Calculated properties

Task: estimate the PET-OMat-S+D3(BJ) (machine-learned potential) result for In₂TeSe [#8].
Answer: cell volume per atom 32 Å³/atom

Q: What does DFT-LDA give for PtPdNi₂Si₄ [#6] (-2% isotropic strain within the (010) plane)?
A: The cell volume per atom is 13 Å³/atom.

In experiments on PtAl2 (Fm-3m), the volume is 17.20 Å³/atom (diffraction).
Q: What does PW91 give for PtAl₂ [#123]?
A: The cell volume per atom is 18 Å³/atom.

Task: estimate the DFT-LDA result for AlGaAs₂ [#8].
Answer: cell volume per atom 22 Å³/atom

Task: estimate the DFT-LDA result for Fe₄Ni [#69] (-1% isotropic strain within the (001) plane).
Answer: cell volume per atom 10 Å³/atom

Task: estimate the rev-vdW-DF2 result for WSeTe [#164].
Answer: cell volume per atom 23 Å³/atom

As measured, Hg2GeSe4 (I-4) has a volume of 25.87 Å³/atom (150 K, diffraction).
Q: What does PET-OMAD-S (machine-learned potential) give for Hg₂GeSe₄ [#39]?
A: The cell volume per atom is 26 Å³/atom.

Q: What does MACE-MPA-0 (machine-learned potential) give for Cd2ZnTe3 [Imm2] (+0.75% uniaxial strain along [001])?
A: The cell volume per atom is 34 Å³/atom.

Q: What does PET-OMat-S (machine-learned potential) give for Pd₅NiTe₆ [#164] (uniaxial strain ε = -0.75% along [0001])?
A: The cell volume per atom is 21 Å³/atom.

Q: What does rev-vdW-DF2 give for InPbS [#166] (external pressure of 3 GPa)?
A: The cell volume per atom is 27 Å³/atom.

Task: estimate the PET-OMat-S (machine-learned potential) result for Fe₄Co [#69].
Answer: cell volume per atom 11 Å³/atom

Task: estimate the PBE+D3(BJ) result for GaScN₂ [#115].
Answer: cell volume per atom 13 Å³/atom